Simulation summary

We ran MACE-MPA-0 (machine-learned potential) on Ti3PtPd2Ge3 (Amm2) and found that its frequency of the lowest Γ-point optical mode (negative values denote imaginary frequencies) is 68.55 1/cm.
In experiments on unstrained MoCaBa2O6 (Fm-3m), the volume is 14.71 Å³/atom (diffraction). We ran SCAN on cubic double perovskite MoCaBa2O6 ((001) biaxial strain, ε = +3%) and found that its mean atomic volume is 15.4 Å3/atom.
We ran SevenNet-l3i5 (machine-learned potential) on FeNi2 (I4/mmm) and found that its frequency of the lowest Γ-point optical mode (negative values denote imaginary frequencies) is 158.9 1/cm.
We ran DFT (LDA) on rhombohedral NbTa3C4 (#166) and found that its ΔHf is -0.66 eV atom⁻¹.
We ran DFT-PBEsol on RuMoN2 (R-3m) (at 2 GPa) and found that its D(E) averaged from about 0.2 eV below to about 0.2 eV above EF is 0.667 states/eV per atom and its avg. Fermi velocity vF is 4.781 10⁵ m/s.
Measurements on BN (h-BN, P63/mmc) find a band gap of 5.9 eV (approximate). We ran GW (G₀W₀@PBE) on rock-salt boron nitride and found that its calculated energy band gap is 1.66 eV.
We ran GW (G₀W₀@PBE) on orthorhombic SnHf3O8 (#25) and found that its calculated energy band gap is 4.29 eV.
When AuAg7InSn (Pm) (-0.8% uniaxial strain along [001]) is calculated with SevenNet-0 (machine-learned potential), the mean atomic volume is 19.5 Å3/atom.
We ran DFT-PBEsol on tetragonal Mn2Na2AsSb (#99) and found that its mean atomic volume is 20.9 Å3/atom.
We ran PET-OMat-S (machine-learned potential) on rhombohedral Al3In2Sb5 (#160) and found that its ΔHf is -0.12 eV atom⁻¹.
We ran PET-OMat-S (machine-learned potential) on tetragonal Al7YN8 (#123) (remark: without LO-TO splitting) and found that its maximum zone-center phonon frequency (no LO-TO splitting) is 862 1/cm.
Experiment gives unstrained GaAs (F-43m) a volume of 22.59 Å³/atom (diffraction). We ran MACE-MPA-0 (machine-learned potential) on wurtzite gallium arsenide (#186) ((10-10) biaxial strain, ε = -1%) and found that its mean atomic volume is 23.4 Å3/atom.
We ran DFT-r2SCAN on rhombohedral MoLiSe2 (#166) and found that its mean atomic volume is 17.9 Å3/atom.
We ran PET-OMat-S (machine-learned potential) on cubic iron monoaluminide (#221) ((001) biaxial strain, ε = +1.6%) (remark: without LO-TO splitting) and found that its maximum zone-center phonon frequency (no LO-TO splitting) is 337 1/cm.
When a nanosheet of GaCuBr4 (strained +2% along both in-plane axes) is calculated with optB88-vdW, the ionization potential is 5.66 eV.
We ran PBE+D3(BJ) on CuInI4 (R-3m) (+3% biaxial strain in the (0001) plane, other dimensions held) and found that its average nearest-neighbor distance ⟨dNN⟩ is 2.970 Å, its d_min(In–first shell) is 3.089 Å and its longest In bond length in the first coordination shell is 3.093 Å.
When cubic ZnCdS2 (#216) is calculated with DFT-r2SCAN, the relative energy vs. P-4m2 ordering is 17.72 meV per atom.
When orthorhombic InFeCu2F7 (#74) is calculated with PBE+U, the ΔHf is -2.09 eV atom⁻¹.
We ran DFT-PBEsol on monoclinic Cd6S3Se2Te (#8) and found that its d_min(Se–first shell) is 2.616 Å and its longest Se bond length in the first coordination shell is 2.655 Å.
When a sheet of NiSnO2Cl2 is calculated with rSCAN (remark: doubtful), the ionization potential is 4.75 eV.
We ran PBE+D3 on Zn2GeSiN4 (P21) (+1.5% biaxial strain in the (100) plane) and found that its calculated energy band gap is 2.52 eV.
When orthorhombic AlGa2As3 (#44) ((001) biaxial strain, ε = +1.6%) is calculated with PET-OMat-S (machine-learned potential) (remark: without LO-TO splitting), the maximum zone-center phonon frequency (no LO-TO splitting) is 336 1/cm.
When hexagonal WSSe (#187) (ordered P-6m2 structure with 5% unlike-atom pairs) is calculated with PBE+D3(BJ), the mass per unit volume is 8.771 g/cc, the average nearest-neighbor distance ⟨dNN⟩ is 2.462 Å, the a-axis lattice constant is 3.215 Å and the lattice parameter c is 24.95 Å.
We ran DFT-PBEsol on rhombohedral Sn2ZnHgO6 (#146) ((0001) biaxial strain, ε = -1.2%) and found that its direction-averaged hole mass mh (harmonic mean) is 2.295 mₑ.